DFT results

Q: What does PET-OMAD-S+D3(BJ) (machine-learned potential) give for Ga₂AlAs₃ (C2, #5)?
A: The Hill-averaged shear modulus GH is 37.35 GPa, the Young's modulus (Voigt–Reuss–Hill average) is 95.14 GPa, the Poisson's ratio from the Hill-averaged bulk and shear moduli is 0.274, the Vickers hardness predicted by an empirical model is 5.640 GPa, the longitudinal wave speed cL in a polycrystal is 4.947 km s⁻¹ and the isotropic aggregate VS is 2.762 km s⁻¹.

Task: estimate the MACE-MPA-0 (machine-learned potential) result for SrRuP₂O₈ (C2/m, #12).
Answer: Hill-averaged shear modulus GH 37.84 GPa, Young's modulus (Voigt–Reuss–Hill average) 95.41 GPa and Poisson's ratio from the Hill-averaged bulk and shear moduli 0.261

Task: estimate the PET-MAD-S 1.6 (machine-learned potential) result for Sr2SnTe3 (C2/c).
Answer: Hill-averaged shear modulus GH 21.65 GPa, Young's modulus (Voigt–Reuss–Hill average) 53.48 GPa, ω_max(Γ) of the simulation cell 136.5 cm⁻¹, Poisson's ratio from the Hill-averaged bulk and shear moduli 0.235, longitudinal wave speed cL in a polycrystal 3.462 km s⁻¹ and isotropic aggregate VS 2.038 km s⁻¹

Task: estimate the PBEsol result for Cs2LiAgBrCl3 (Pmm2).
Answer: Hill-averaged shear modulus GH 6.18 GPa, Young's modulus (Voigt–Reuss–Hill average) 16.80 GPa, ω_max(Γ) of the simulation cell 384.7 cm⁻¹, median photon energy of the optical transitions 8.710 eV, Poisson's ratio from the Hill-averaged bulk and shear moduli 0.358 and longitudinal wave speed cL in a polycrystal 2.680 km s⁻¹

Q: What does PET-MAD-S 1.6 (machine-learned potential) give for In₂F₃ (C2/m, #12)?
A: The Hill-averaged shear modulus GH is 16.51 GPa, the Young's modulus (Voigt–Reuss–Hill average) is 42.95 GPa, the Poisson's ratio from the Hill-averaged bulk and shear moduli is 0.301, the longitudinal wave speed cL in a polycrystal is 3.307 km s⁻¹, the isotropic aggregate VS is 1.765 km s⁻¹ and the elastic-constant Debye temperature TD is 224.1 K.

Q: What does PBEsol give for CaWO4 (I41/a)?
A: The Hill-averaged shear modulus GH is 28.47 GPa, the Young's modulus (Voigt–Reuss–Hill average) is 76.50 GPa, the elastic stiffness coefficient c11 is 142.1 GPa, the elastic stiffness coefficient c12 is 70.42 GPa, the elastic stiffness coefficient c13 is 45.97 GPa and the elastic stiffness coefficient c33 is 128.7 GPa.
In experiments on it, the shear modulus is 37.23 GPa (tetragonal, 293 K, Hill average of measured adiabatic single-crystal elastic constants), the Young's modulus is 96 GPa, the C11 is 143 GPa (single crystal, 293 K), the C12 is 65.9 GPa (4.2 K, ultrasound velocities), the C13 is 50.4 GPa (single crystal, 293 K) and the C33 is 128 GPa (single crystal, 293 K).

Task: estimate the r²SCAN result for Hf2IrRhAs2 (P-4m2).
Answer: Hill-averaged shear modulus GH 64.12 GPa, Young's modulus (Voigt–Reuss–Hill average) 171.2 GPa, formation energy referenced to the F4̄3m phases of HfRhAs and HfIrAs 0.649 meV atom⁻¹, Poisson's ratio from the Hill-averaged bulk and shear moduli 0.335, longitudinal wave speed cL in a polycrystal 4.649 km s⁻¹ and isotropic aggregate VS 2.317 km s⁻¹

Task: estimate the PET-OMat-S (machine-learned potential) result for Ag₂Cu₄Al (R3m, #160).
Answer: Hill-averaged shear modulus GH 28.56 GPa, Young's modulus (Voigt–Reuss–Hill average) 78.99 GPa, elastic stiffness coefficient c11 158.7 GPa, elastic stiffness coefficient c12 89.91 GPa, elastic stiffness coefficient c13 84.21 GPa and elastic stiffness coefficient c33 180.9 GPa

Q: What does MACE-MPA-0 (machine-learned potential) give for Fe5CoPtNi5 (Cm)?
A: The Hill-averaged shear modulus GH is 81.17 GPa, the Young's modulus (Voigt–Reuss–Hill average) is 213.0 GPa, the ω_max(Γ) of the simulation cell is 242.4 cm⁻¹, the formation energy referenced to the C2/m phases of Fe₅Pt₂Ni₅ and Fe₅Co₂Ni₅ is -1.952 meV atom⁻¹, the Poisson's ratio from the Hill-averaged bulk and shear moduli is 0.312 and the longitudinal wave speed cL in a polycrystal is 5.554 km s⁻¹.

Q: What does MACE-MPA-0 (machine-learned potential) give for Rh₃Co₄ (R3m, #160)?
A: The Hill-averaged shear modulus GH is 111.2 GPa, the Young's modulus (Voigt–Reuss–Hill average) is 285.6 GPa, the elastic stiffness coefficient c11 is 412.4 GPa, the elastic stiffness coefficient c12 is 154.4 GPa, the elastic stiffness coefficient c13 is 119.7 GPa and the elastic stiffness coefficient c33 is 382.0 GPa.

Task: estimate the PBEsol result for HfAuN (R3̄m, #166).
Answer: Hill-averaged shear modulus GH 48.35 GPa, Young's modulus (Voigt–Reuss–Hill average) 131.1 GPa, elastic stiffness coefficient c11 219.1 GPa, elastic stiffness coefficient c12 144.5 GPa, elastic stiffness coefficient c13 108.7 GPa and elastic stiffness coefficient c33 204.1 GPa

Task: estimate the PET-OMAD-S (machine-learned potential) result for Hf₂NbAl (Cmcm, #63).
Answer: Hill-averaged shear modulus GH 49.52 GPa, Young's modulus (Voigt–Reuss–Hill average) 130.1 GPa, Poisson's ratio from the Hill-averaged bulk and shear moduli 0.313, longitudinal wave speed cL in a polycrystal 4.174 km s⁻¹, isotropic aggregate VS 2.176 km s⁻¹ and elastic-constant Debye temperature TD 272.0 K

Q: What does MACE-MPA-0 (machine-learned potential) give for Y4ScCu5 (P4/mmm)?
A: The Hill-averaged shear modulus GH is 37.00 GPa, the Young's modulus (Voigt–Reuss–Hill average) is 95.00 GPa, the elastic stiffness coefficient c11 is 107.1 GPa, the elastic stiffness coefficient c12 is 53.46 GPa, the elastic stiffness coefficient c13 is 52.11 GPa and the elastic stiffness coefficient c33 is 132.4 GPa.

Task: estimate the EAM (force field) result for Al2Mo5 (R-3m).
Answer: Hill-averaged shear modulus GH 73.73 GPa, Young's modulus (Voigt–Reuss–Hill average) 193.1 GPa, elastic stiffness coefficient c11 270.0 GPa, elastic stiffness coefficient c12 119.5 GPa, elastic stiffness coefficient c13 117.2 GPa and elastic stiffness coefficient c33 270.3 GPa

Q: What does PET-OMat-S (machine-learned potential) give for NiIn₃ (P4₂/mnm, #136)?
A: The Hill-averaged shear modulus GH is 18.70 GPa, the Young's modulus (Voigt–Reuss–Hill average) is 50.69 GPa, the elastic stiffness coefficient c11 is 88.82 GPa, the elastic stiffness coefficient c12 is 45.65 GPa, the elastic stiffness coefficient c13 is 48.74 GPa and the elastic stiffness coefficient c33 is 66.70 GPa.

Task: estimate the SevenNet-l3i5 (machine-learned potential) result for V₈Ga₄BC₃ (R3m, #160).
Answer: Hill-averaged shear modulus GH 50.35 GPa, Young's modulus (Voigt–Reuss–Hill average) 136.3 GPa, elastic stiffness coefficient c11 223.6 GPa, elastic stiffness coefficient c12 121.0 GPa, elastic stiffness coefficient c13 121.0 GPa and elastic stiffness coefficient c33 227.5 GPa

Q: What does SevenNet-l3i5 (machine-learned potential) give for PtS (Fm3̄m, #225)?
A: The Hill-averaged shear modulus GH is 13.61 GPa, the Young's modulus (Voigt–Reuss–Hill average) is 39.45 GPa, the elastic stiffness coefficient c11 is 140.4 GPa, the elastic stiffness coefficient c12 is 126.9 GPa, the elastic stiffness coefficient c44 is 21.75 GPa and the Poisson's ratio from the Hill-averaged bulk and shear moduli is 0.450.

Task: estimate the PET-OMat-S (machine-learned potential) result for MgSc₂Ni (P4/mmm, #123).
Answer: Hill-averaged shear modulus GH 31.76 GPa, Young's modulus (Voigt–Reuss–Hill average) 81.35 GPa, elastic stiffness coefficient c11 125.0 GPa, elastic stiffness coefficient c12 40.96 GPa, elastic stiffness coefficient c13 49.11 GPa and elastic stiffness coefficient c33 61.56 GPa

Q: What does PET-OMAD-S (machine-learned potential) give for Cs₂SnPbSe₆ (P1, #1)?
A: The Hill-averaged shear modulus GH is 7.24 GPa, the Young's modulus (Voigt–Reuss–Hill average) is 18.59 GPa, the ω_max(Γ) of the simulation cell is 238.4 cm⁻¹, the Poisson's ratio from the Hill-averaged bulk and shear moduli is 0.284, the longitudinal wave speed cL in a polycrystal is 2.181 km s⁻¹ and the isotropic aggregate VS is 1.198 km s⁻¹.

Task: estimate the MACE-MPA-0 (machine-learned potential) result for BaCaSnAsP (Cmc2₁, #36).
Answer: Hill-averaged shear modulus GH 16.69 GPa, Young's modulus (Voigt–Reuss–Hill average) 43.25 GPa, ω_max(Γ) of the simulation cell 227.0 cm⁻¹, formation energy referenced to the Cmc21 phases of BaCaSnAs₂ and BaCaSnP₂ 14.21 meV atom⁻¹, Poisson's ratio from the Hill-averaged bulk and shear moduli 0.296 and longitudinal wave speed cL in a polycrystal 3.584 km s⁻¹

Task: estimate the PET-OMAD-S (machine-learned potential) result for BaCaCdPAs (Cmc2₁, #36).
Answer: Hill-averaged shear modulus GH 27.33 GPa, Young's modulus (Voigt–Reuss–Hill average) 67.79 GPa, Poisson's ratio from the Hill-averaged bulk and shear moduli 0.240, longitudinal wave speed cL in a polycrystal 4.022 km s⁻¹, isotropic aggregate VS 2.352 km s⁻¹ and elastic-constant Debye temperature TD 260.1 K

Q: What does MACE-MPA-0 (machine-learned potential) give for PdAuCuSn₂ (P3m1, #156)?
A: The Hill-averaged shear modulus GH is 14.65 GPa, the Young's modulus (Voigt–Reuss–Hill average) is 41.68 GPa, the elastic stiffness coefficient c11 is 113.0 GPa, the elastic stiffness coefficient c12 is 88.93 GPa, the elastic stiffness coefficient c13 is 67.19 GPa and the elastic stiffness coefficient c33 is 135.0 GPa.

Task: estimate the PET-OMat-S (machine-learned potential) result for Fe₆PtNi₂ (C2/m, #12).
Answer: Hill-averaged shear modulus GH 38.28 GPa, Young's modulus (Voigt–Reuss–Hill average) 106.3 GPa, Poisson's ratio from the Hill-averaged bulk and shear moduli 0.389, longitudinal wave speed cL in a polycrystal 4.616 km s⁻¹, isotropic aggregate VS 1.966 km s⁻¹ and elastic-constant Debye temperature TD 288.5 K

Q: What does PET-OMat-S (machine-learned potential) give for La₆RhTe₂ (P6̄2m, #189)?
A: The Hill-averaged shear modulus GH is 23.73 GPa, the Young's modulus (Voigt–Reuss–Hill average) is 60.39 GPa, the elastic stiffness coefficient c11 is 73.15 GPa, the elastic stiffness coefficient c12 is 29.49 GPa, the elastic stiffness coefficient c13 is 30.64 GPa and the elastic stiffness coefficient c33 is 70.45 GPa.